DFT results

rhombohedral TlIn (space group R-3m, No. 166) / PBEsol / atomic volume: 26.6 Å3/atom
AlN (space group P63/mmc), started as P63/mmc / rSCAN / atomic volume: 8.7 Å3/atom [lab value: AlN (P63mc): volume = 10.43 Å³/atom (diffraction)]
tetragonal Ti3Ta2Rh4Cu (space group P4mm, No. 99) / MACE-MPA-0 (machine-learned potential) / atomic volume: 15.2 Å3/atom
rhombohedral Pb3CdSSe3 (space group R3m, No. 160), biaxially strained by +1% in the (0001) plane / PET-OMAD-S (machine-learned potential) / atomic volume: 26.3 Å3/atom
cubic Li2AuBi (space group F-43m, No. 216), external pressure of 5 GPa / PBE / atomic volume: 18.2 Å3/atom [lab value: Li2AuBi (F-43m) at ambient pressure: volume = 18.38 Å³/atom (diffraction)]
orthorhombic Nb3VO8 (space group Cmmm, No. 65), uniaxially strained by +1.2% along [001] / r²SCAN / atomic volume: 11.5 Å3/atom
Cs2BaPbCl6 (space group P4/mmm) / PBEsol+D3 / atomic volume: 37.5 Å3/atom
Al2CS (space group R3m), -1% uniaxial strain along [1-100] / PBEsol / atomic volume: 15.3 Å3/atom
Cu2MnSnSe4 (space group Pmm2) / PBE / atomic volume: 24.3 Å3/atom
TiO2(B) / GFN1-xTB (tight binding) / atomic volume: 10.6 Å3/atom [lab value: TiO2 (P42/mnm): volume = 10.38 Å³/atom (diffraction)]
orthorhombic CoPdNi2 (space group Pmm2, No. 25), biaxially strained by -1.2% in the (010) plane / PET-OMat-S (machine-learned potential) / atomic volume: 11.9 Å3/atom
rhombohedral Fe2O3 (space group R-3c, No. 167), uniaxially strained by +1% along [11-20] / rigid-ion Morse (force field) / atomic volume: 9.5 Å3/atom [lab value: unstrained Fe2O3 (R-3c): volume = 10.04 Å³/atom (diffraction)]